DFT results

With r²SCAN+DMFT at 600 K, we obtain for YTa3N6 (Ia-3) (double counting: following, bands: r2scan, kelvin: 600) a magnetic-ion contribution to the states at the poorer edge of the DMFT gap (0 if there is no gap or a wide band sets it) of 0.00 %.
With PET-MAD corrected by r²SCAN, we obtain for SrBiO3 (P2_1/c) an unsigned secant linear expansion coefficient α from 300 K to 1200 K of 15.04 ppm/K.
Calculations on double perovskite LiLa2SbO6 with HSE06 yield a cell volume per atom of 12.9 A^3/atom. In experiments on it, the volume is 12.81 Å³/atom (diffraction).
With HSE06, we obtain for Cr7(PO4)6 (P-1) a calculated minimum direct energy gap of 2.26 eV, a crystallographic density D_x of 3.83 g/cm^3 and an energy relative to competing phases of 6 meV atom⁻¹.
With r²SCAN, we obtain for Mn2Fe21B6 (Fm-3m) a shear modulus of elasticity of 82 GPa and an elastic modulus of 210 GPa.
Calculations on Cu2Al2TeS3 (C2) with r²SCAN yield a net magnetic moment μ of 0.00 Bohr magnetons per atom.
Calculations on the (0 1 0) NiGaSn surface (Pnma) (no spin) with r²SCAN yield a workfunction of 4.56 eV.
Calculations on rocksalt magnesium selenide with RPA on RPBE's orbitals, for r²SCAN's lowest face yield a surface formation energy calculated within the random-phase approximation (RPA) of 0.48 J/m2.
Calculations on chalcopyrite zinc tin diarsenide (I-42d) with r²SCAN yield a crystallographic density D_x of 5.48 g/cm^3, an energy relative to competing phases of -93 meV atom⁻¹ and a crystal binding energy relative to isolated atoms of 2.88 eV/atom. In experiments on it, the density is 5.53 g/cm³ (chalcopyrite, pycnometric).
Calculations on the (1 0 3) Sc3RuSi3 surface (Pnma) with r²SCAN yield a workfunction of 3.80 eV.
With diffusion Monte Carlo on cohesion (with LDA's fixed nodes), we obtain for Sc2O3 (scandium sesquioxide) (R-3c) an atomisation energy per atom calculated with diffusion QMC of 7.04 eV/atom. When Sc2O3 (Ia-3) is measured, the cohesive energy is 7.07 eV per atom (heats of formation).
With HSE06, we obtain for TmCuMo2O8 (C2/c) (remark: 4f levels left out) a calculated minimum direct energy gap of 1.42 eV and a calculated E_g (with SOC) of 1.34 eV.